First-principles data

Crystal, Space group, experiment, Method, V/N [Å^3/atom]
ErHS, P4/nmm, -, r²SCAN, 14.8
BaPb3ZnF10, Cm, -, r²SCAN, 15.8
AgTaF6, P42/mcm, volume 14.98 Å³/atom (diffraction), r²SCAN, 14.7
Rb4SnO4, P-1, "volume 22.45 Å³/atom (293 K, diffraction)", r²SCAN, 22.6
Nb5B8S2, P-3m1, -, r²SCAN, 11.3
Y4ON3, Pm-3m, -, r2SCAN+rVV10, 14.3
Ni4SiP, P-6, -, r²SCAN, 10.9
cubic TiP2O7, Pa-3, -, r²SCAN, 13.5
monoclinic RbTaO3, C2/m, volume 16.53 Å³/atom (diffraction), r²SCAN, 16.7
CdNiO3, R-3, -, r2SCAN+U, 10.9
MgPtAs, F-43m, -, r²SCAN, 18.5
ordered PtI1.5Cl0.5, P21, -, r²SCAN, 33.1